Computed values

At the PET-OMat-S (machine-learned potential) level, Fe2Pt3Co3 (P-4m2) shows a C44 of 122.1 GPa, an isotropic Poisson ratio (VRH) of -0.188, a polycrystalline P-wave velocity of 3.265 km/s, a shear sound speed (polycrystalline) of 2.485 km/s and a θD from elastic constants of 337.4 K.

According to r²SCAN+rVV10, Pt7NiGe2Si6 (Pm) (+1.6% uniaxial strain along [100]) has a N(E) within ~0.4 eV of EF of 0.250 states/eV per atom.

According to DFT-LDA, wurtzite AlSb has an atomic volume of 28 Å3/atom. Measurements on AlSb (F-43m) find a volume of 28.86 Å³/atom (diffraction).

According to DFT-LDA, Pb2CdBr6 (P3m1) has an electron band mass of 0.32 m_e.

At the LDA+U level, CdCl2-type NiI2 (R-3m) (remark: not the ground state) shows a net magnetic moment μ of 0.7 μB per atom.

At the DFT-LDA level, η2-AlCu (C2/m) (-1.2% biaxial strain in the (001) plane) shows a distance from aluminum to the furthest atom in its first coordination sphere of 3.061 angstrom and an out-of-plane strain normal to (001) of 1.077 %.

According to Stillinger-Weber (force field), ordered CdSe0.625Te0.375 (P3m1) (-3% biaxial strain in the (0001) plane) has an E_strained − E_unstrained of 16.34 meV/atom and a direction-averaged in-plane stress σip (positive for tension) of -2.975 GPa.

According to r²SCAN+rVV10, CaMgCl4 (C2/m) (C2/m order with 67% unlike pairs) has a relative energy E_rel (reference: P-3m1 ordering) of -15.24 meV/atom.

According to DFT (PBE), ordered NaTa0.5Nb0.5O3 (P4/m) has a volumetric mass density of 5.642 g cm⁻³, a ⟨dNN⟩ of 2.103 angstrom, a lattice parameter a of 5.542 angstrom, a lattice parameter c of 3.985 angstrom and an average nearest-neighbor distance at the 8-coordinate Na site of 2.659 angstrom.

According to DFT (PBE), PtAg4 (Im-3m) has an atomic volume of 23 Å3/atom.

According to r²SCAN+D3(BJ)-ATM, a sheet of ZrTiTe4 (-1.2% biaxial strain in its plane) (remark: without LO-TO splitting) has a highest optical phonon frequency at Γ of 259 cm^-1.

At the AM05 level, NbP (I41md) (-1.5% biaxial strain in the (110) plane) shows an atomic volume of 15 Å3/atom.

At the AM05 level, FeCl2 (P4_2/mnm) (remark: not the ground state) shows an atomic volume of 20 Å3/atom. In experiments on FeCl2 (R-3m), the volume is 21.91 Å³/atom (diffraction).

At the DFT (PBEsol) level, Cu3Ni3In2Sb2 (Pmm2) (-3.6% biaxial strain in the (001) plane) shows an atomic volume of 15 Å3/atom.

At the PET-OMat-S (machine-learned potential) level, CoAgAl2 (P4/mmm) shows an E_form of -0.3 eV atom⁻¹.

At the DFT (PBEsol) level, Al2AsSb (P-4m2) (+3% biaxial strain in the (001) plane) shows an out-of-plane strain normal to (001) of -3.138 %.

According to optB88-vdW, TiSeTe (P-6m2) has a N(E) within ~0.2 eV of EF of 0.520 states/eV per atom.

At the GW (G₀W₀@PBE) level, ordered Sn0.25Ge0.75Se (Pm) (+1.5% biaxial strain in the (001) plane) shows a calculated minimum vertical band gap of 1.136 eV.

According to GFN1-xTB (tight binding), 8H-SiC (P63mc) (-1.5% biaxial strain in the (0001) plane) has a calculated Eg of 2.1 eV. As measured, unstrained SiC (8-layer polytype, P63mc) has a band gap of 2.8 eV (optical).

At the MACE-MPA-0 (machine-learned potential) level, FePtPdNi (Pmm2) (+1.2% biaxial strain in the (001) plane) shows an atomic volume of 14 Å3/atom.

According to PET-OMat-S (machine-learned potential), Ti5NbC3N3 (Cm) (-1.6% uniaxial strain along [100]) has an atomic volume of 10 Å3/atom.

According to AM05, Ni3In2Bi2 (C2/m) (+4.5% biaxial strain in the (100) plane, other dimensions held) has a calculated Eg of 0.0 eV.

According to DFT (PBEsol), pentlandite Co9S8 has an atomic volume of 13 Å3/atom. Experimentally, Co9S8 (Fm-3m) has a volume of 14.39 Å³/atom (diffraction).

According to rev-vdW-DF2, SnPtS2Se2 (P3m1) has an atomic volume of 22 Å3/atom.